First-principles data

| Compound | Functional | Volume per atom [Å³/atom] | lab value |
|---|---|---|---|
| zinc monoxide | r²SCAN+rVV10 | 12 | volume 11.90 Å³/atom (293 K, diffraction) |